C20H18 (C2): calculated and measured properties

### Volume
| source | value | notes |
|---|---|---|
| PET-MAD-S 1.6+D3(BJ) (machine-learned potential) | 8.774 Å³/atom | calculated |
| DFT-LDA | 8.12 Å³/atom | calculated |
| r²SCAN+D4 | 8.822 Å³/atom | calculated |
| rVV10 | 8.698 Å³/atom | calculated |
| SevenNet-0+D3(BJ) (machine-learned potential) | 8.595 Å³/atom | calculated |
| HSE06+D3 | 8.942 Å³/atom | calculated |
| r²SCAN+D3(BJ) | 8.72 Å³/atom | calculated |
| r²SCAN+rVV10 | 8.69 Å³/atom | calculated |
| expt. | 9.16 Å³/atom | 130 K, diffraction |